{"compound": "MgCdHg3S5", "space_group": "Imm2", "method": "DFT (r2SCAN)", "theoretical largest gap near EF [eV]": 0.736, "theoretical energy gap between occupied and unoccupied states [eV]": 0.736}
{"compound": "MoWO₄", "space_group": "Cm, no. 8", "system": "nanosheet, 5-layer", "method": "PBE+D3(BJ)", "ionization potential [eV]": 6.2}
{"compound": "Cu₅Ni₂", "space_group": "C2/m, no. 12", "method": "MACE-MPA-0 (machine-learned potential)", "average volume per atom [Å³/atom]": 12}
{"compound": "MoWSi₄ (110)", "space_group": "Cmme, no. 67", "system": "5.9-Å-thick slab", "method": "DFT (LDA)", "work function φ [eV]": 5.1}
{"compound": "ferroelectric NaNO₂", "system": "Se_N center, substituted fraction x = 1/8", "method": "DFT (PBEsol)", "lattice parameter a [Å]": 3.513, "unit cell dimension b [Å]": 5.480, "c-axis length [Å]": 5.666, "doped-site bond distance d_avg, averaged over the 2 nearest neighbours [Å]": 1.699, "change in cell volume per atom [%]": 2.816}
{"compound": "SiGe₃", "space_group": "P4̄m2, no. 115", "system": "Bi_Si center, substituted fraction x = 1/8", "method": "DFT (PBE)", "remark": "doubtful: it includes the strain energy of another functional's geometry", "ΔE_sub [eV]": 1.1}
{"compound": "ilmenite-type TaLiO₃", "method": "PET-OMat-S (machine-learned potential)", "average volume per atom [Å³/atom]": 12, "lab value": "TaLiO3 (R3c): volume 10.56 Å³/atom (diffraction)"}
{"compound": "Sn₂GeSiO₈", "space_group": "C2/m, no. 12", "method": "HSE06@PBE", "theoretical largest gap near EF [eV]": 3.585, "theoretical energy gap between occupied and unoccupied states [eV]": 3.585}
{"compound": "Zn₄SeS₃", "space_group": "P4̄3m, no. 215", "method": "DFT (PBEsol)", "theoretical electronic band gap [eV]": 1.8}
{"compound": "Cd2Hg2S3Se", "space_group": "P3m1", "system": "(11-20) surface, 10.7 Å film", "method": "DFT (PBEsol)", "E_vac − E_CBM [eV]": 4.4}
{"compound": "MnCrO₄", "space_group": "Cmmm, no. 65", "system": "Cl_O center (next to 1 Cr and 2 Mn), substituted fraction x = 1/16", "method": "DFT (PBEsol)", "electronic density of states near the Fermi level (within about 0.4 eV) [states/eV per atom]": 0.353, "spin polarization near the Fermi level [%]": -68.69, "total spin moment ms of the cell [μB]": 2.943, "largest local magnetic moment (spin contribution) [μB]": 2.141}
{"compound": "In2Ga3YN6", "space_group": "P3m1", "system": "C substituting for N (site 1 of 6), 16.7% C", "method": "DFT (LDA)", "remark": "doubtful", "total spin moment ms of the cell [μB]": 0.210, "largest local magnetic moment (spin contribution) [μB]": 0.062}
{"compound": "VTa₄C₅", "space_group": "Immm, no. 71", "method": "DFT (PBEsol)", "heat of formation [eV/atom]": -0.6}
{"compound": "AlInTi₄C₂", "space_group": "P6̄m2, no. 187", "system": "neutral Va_Al center, -1.5% biaxial (0001) strain, 32-atom supercell, elemental reference states", "method": "DFT (LDA)", "remark": "doubtful: it includes the strain energy of another functional's geometry", "defect formation energy [eV]": 3.1}
{"compound": "AlGaAs₂ (112̄0)", "space_group": "P3m1, no. 156", "system": "12.0-Å-thick slab", "method": "r2SCAN+D4", "ionization potential [eV]": 5.5}
{"compound": "tetragonal SiS₂", "method": "HSE06@PBE", "theoretical electronic band gap [eV]": 4.0}